| Crystal | Symmetry | System | expt. | Method | Remark | Result |
|---|---|---|---|---|---|---|
| sodium niobate (NaNbO<sub>3</sub>) | - | (10-11)-cut slab, about 9 Å thick, with selenium in place of the outermost oxygen | - | HSE06@PBE | - | computed band gap 3.80 eV |
| monoclinic ordered ReMoS<sub>2.5</sub>Se<sub>1.5</sub> | Pm, monoclinic | - | - | r²SCAN+rVV10 | doubtful: it includes the strain energy of another functional's geometry | energy of mixing from Mo4S5Se3 and Re4S5Se3 in the Pm structure 42.92 meV/atom |
| monoclinic Co<sub>3</sub>Al<sub>8</sub> intermetallic | C2/m, monoclinic | (100)-oriented surface, 8.0 Å slab | - | r2SCAN | - | density of states within about 0.2 eV of the Fermi level 0.398 states/eV per atom |
| rhombohedral AuInO<sub>2</sub> (gold indium oxide) | R-3m, rhombohedral | neutral Au antisite on the In site (Au<sub>In</sub>), 28 atoms per supercell | - | r2SCAN | - | mean outward shift of the defect site's first shell of neighbours 0.080 Å; largest shift of a host atom 0.080 Å |
| orthorhombic platinum silicide | - | substitutional As impurity at the Si site (As<sub>Si</sub>), 1 out of 16 | - | PBE | doubtful: it includes the strain energy of another functional's geometry | substitution energy 1.21 eV |
| Ca2ZnGe3H2 | Pm | Rb substituting for Ca (site 1 of 2), 1 in 8 | - | PET-OMat-S (machine-learned potential) | - | substitution energy 1.83 eV |
| In3As2Sb | P3m1 | neutral As interstitial, 24-atom cell, from the pure elements | - | PBE | doubtful: it includes the strain energy of another functional's geometry | defect formation energy 2.11 eV |
| CsO3Cl | Pmn21 | (100) surface, 6.6 Å film | - | PBE | - | electron affinity 1.13 eV |
| KNaTaNbO6 | Pmmm | - | - | AM05 | - | volume 12.6 Å³ per atom |
| germanium telluride (GeTe) | - | freestanding sheet | - | HSE06 | - | electron affinity 3.21 eV |
| monoclinic ordered Hf<sub>0.5</sub>Zr<sub>0.5</sub>SSe | Cm, monoclinic | freestanding sheet, 1-layer | - | GLLB-SC | - | computed smallest direct gap 1.464 eV |
| monoclinic Sb<sub>2</sub>SeTe<sub>2</sub> | Pm, monoclinic | freestanding sheet, 1-layer | - | MACE-MPA-0 (machine-learned potential) | doubtful: it includes the strain energy of another functional's geometry | energy of formation -0.18 eV per atom |
| trigonal gallium arsenide (GaAs) | P-3m1, trigonal | substitutional Si impurity at the Ga site (Si<sub>Ga</sub>), 1 out of 18 | - | PBE | - | lattice constant a 3.775 Å; lattice constant c 6.398 Å; mean distance from the doped site to its 6 nearest neighbours 2.616 Å; change in volume per atom -0.410 % |
| orthorhombic ordered Sc<sub>0.8</sub>Al<sub>0.2</sub>N (010) | Immm, orthorhombic | 6.7 Å slab | - | RPBE | - | ionization potential 3.28 eV |
| orthorhombic PtPdGeSi | Pmn2<sub>1</sub>, orthorhombic | - | - | LDA | doubtful: it includes the strain energy of another functional's geometry | energy of formation -0.58 eV per atom |
| monoclinic ordered Sn<sub>0.2</sub>Ge<sub>0.8</sub>Se<sub>0.2</sub>Te<sub>0.8</sub> | Cm, monoclinic | substitutional As impurity at the Te site (As<sub>Te</sub>) (site 4 of 4), 1 out of 12 | - | LDA | - | computed widest gap near the Fermi level 0.389 eV; computed gap between filled and empty levels 0.000 eV |
| Ti2CN | P4/mmm | (110) surface, 6.4 Å film | - | PW91 | - | density of states within about 0.2 eV of the Fermi level 0.317 states/eV per atom |
| rhombohedral ordered Hf<sub>0.5</sub>Zr<sub>0.5</sub>C | R-3m, rhombohedral | - | - | PBEsol | - | density of states within about 0.2 eV of the Fermi level 0.151 states/eV per atom; mean Fermi velocity 5.761 10⁵ m/s |
| L11 PtCu (11-20) | - | 6.8 Å slab | - | r2SCAN | - | density of states within about 0.2 eV of the Fermi level 0.606 states/eV per atom |
| monoclinic ordered K<sub>0.8</sub>Na<sub>0.2</sub>Cl (100) | C2/m, monoclinic | 12.8 Å slab | - | PET-OMat-S+D3(BJ) (machine-learned potential) | - | surface energy 0.47 J/m² |
| orthorhombic silicon carbide (SiC) | Pmm2, orthorhombic | substitutional N impurity at the C site (N<sub>C</sub>) (next to 4 C), doped at 1 in 16, biaxially strained by +2.4% in the (010) plane | - | TPSS | doubtful: it includes the strain energy of another functional's geometry | substitution energy 1.85 eV |
| M-type lutetium tantalate (010) | C2/c, monoclinic | 16.3 Å slab | - | MACE-MPA-0 (machine-learned potential) | - | surface energy 1.26 J/m² |
| cubic aluminum antimonide (AlSb) | F-43m, cubic | (110)-oriented surface, 8.7 Å slab | bulk AlSb (F-43m): band gap 1.6 eV | GLLB-SC | - | computed band gap 1.58 eV |
| Ta2B | Pbcn | (001) surface, 8.4 Å film | - | PBEsol | - | mean distance to the nearest neighbour 2.211 Å; distance between the film's outermost nuclei 6.655 Å; shortest distance between two atoms 2.200 Å |
| monoclinic Co<sub>3</sub>NiGeSi<sub>3</sub> | Pm, monoclinic | - | - | PBEsol | doubtful: the cell and its end members may not have kept one structure | energy of mixing from Ni4GeSi3 and Co4GeSi3 in the Pm structure -11.46 meV/atom |
| trigonal ordered Sn<sub>0.25</sub>Si<sub>0.25</sub>Ge<sub>0.5</sub> (11-20) | P3m1, trigonal | film thickness: 6.1 Å, termination: H | - | LDA | - | electron affinity 3.37 eV |
| monoclinic Ga<sub>4</sub>Al<sub>2</sub>Sb<sub>3</sub>As<sub>3</sub> (010) | Cm, monoclinic | 12.5 Å slab | - | PBE | - | computed band gap 0.66 eV |
| trigonal copper gallium diselenide (CuGaSe<sub>2</sub>) | P3m1, trigonal | substitutional Al impurity at the Ga site (Al<sub>Ga</sub>), 1 out of 9 | - | PBEsol | - | substitution energy -0.49 eV |
| B1 lanthanum monoselenide (001) | - | 18.3 Å slab | - | PBE | - | surface energy 0.47 J/m² |
| hexagonal MgFeB<sub>4</sub> (magnesium iron boride) | P6/mmm, hexagonal | substitutional In impurity at the Mg site (In<sub>Mg</sub>), 1 out of 4 | - | LDA | - | density of states within about 0.4 eV of the Fermi level 0.512 states/eV per atom; spin polarisation near the Fermi level -21.53 %; net spin moment of the cell 9.202 μB; largest spin moment on one atom 2.018 μB |
| orthorhombic ordered Sn<sub>0.5</sub>Ge<sub>0.5</sub>O<sub>2</sub> | Cmmm, orthorhombic | - | - | vdW-DF2 | - | computed band gap 0.34 eV |
| monoclinic ordered Zr<sub>0.5</sub>Ti<sub>0.5</sub>O<sub>2</sub> (001) | P2/c, monoclinic | 10.2 Å slab | - | LDA | - | ionization potential 6.16 eV |